DFT results

B2 NiAl (Pm$\bar{3}$m) / optB86b-vdW / elastic tensor component C$_{33}$ 216 GPa / elastic tensor component C$_{44}$ 119 GPa / elastic tensor component C$_{66}$ 119 GPa; vs measured: C44 113 GPa (β2 (CsCl type), single crystal, 298 K)
Ca$_{2}$Fe$_{2}$O$_{5}$ (Pnma) / B3LYP / elastic tensor component C$_{33}$ 217 GPa / elastic tensor component C$_{44}$ 68.9 GPa / elastic tensor component C$_{66}$ 65.9 GPa
zincblende CdSe / DFT-PBE / elastic tensor component C$_{33}$ 56.4 GPa / elastic tensor component C$_{44}$ 21.7 GPa / elastic tensor component C$_{66}$ 21.7 GPa
EuF$_{2}$ (Fm$\bar{3}$m) / BEEF-vdW / elastic tensor component C$_{33}$ 103 GPa / elastic tensor component C$_{44}$ 24.4 GPa / elastic tensor component C$_{66}$ 24.4 GPa; vs measured: C44 29.91 GPa (single crystal)
CsMnBr$_{3}$ (P6$_{3}$/mmc) / r2SCAN0 / elastic tensor component C$_{33}$ 41.8 GPa / elastic tensor component C$_{44}$ 1.9 GPa / elastic tensor component C$_{66}$ 9.2 GPa; vs measured: C33 39.3 GPa (single crystal, 298 K, ultrasonic phase comparison), C44 2.9 GPa (single crystal, 298 K, ultrasonic phase comparison)
åkermanite (Ca$_{2}$MgSi$_{2}$O$_{7}$) / HSEsol / elastic tensor component C$_{33}$ 164 GPa / elastic tensor component C$_{44}$ 26.2 GPa / elastic tensor component C$_{66}$ 64.1 GPa; vs measured: C33 151 GPa (295 K, piezoelectric resonance), C44 30 GPa (295 K, piezoelectric resonance), C66 54 GPa (295 K, piezoelectric resonance)
CsCl-type TiNi / DFT (r2SCAN) / elastic tensor component C$_{33}$ 204 GPa / elastic tensor component C$_{44}$ 47.2 GPa / elastic tensor component C$_{66}$ 47.2 GPa; vs measured: C44 40 GPa (B2)
PbBi2S4 (Pnma) / PBE+D3 / elastic tensor component C$_{33}$ 88.6 GPa / elastic tensor component C$_{44}$ 38.9 GPa / elastic tensor component C$_{66}$ 26.8 GPa
Be (P6$_{3}$/mmc) / DFT-PBE / elastic tensor component C$_{33}$ 380 GPa / elastic tensor component C$_{44}$ 165 GPa / elastic tensor component C$_{66}$ 143 GPa; vs measured: C33 336.4 GPa (single crystal, 298 K, adiabatic), C44 162.5 GPa (single crystal, 298 K, adiabatic), C66 132.8 GPa (hcp, 300 K)
eitelite Na$_{2}$Mg(CO$_{3}$)$_{2}$ / DFT (LDA) / elastic tensor component C$_{33}$ 115 GPa / elastic tensor component C$_{44}$ 26.7 GPa / elastic tensor component C$_{66}$ 71.2 GPa
Cr2AlC MAX phase (P63/mmc) / SCAN / elastic tensor component C$_{33}$ 344 GPa / elastic tensor component C$_{44}$ 129 GPa / elastic tensor component C$_{66}$ 143 GPa
A15 Cr$_{3}$Si / DFT-PBEsol / elastic tensor component C$_{33}$ 519 GPa / elastic tensor component C$_{44}$ 154 GPa / elastic tensor component C$_{66}$ 154 GPa; vs measured: C44 128.7 GPa (single crystal, ultrasonic wave speeds)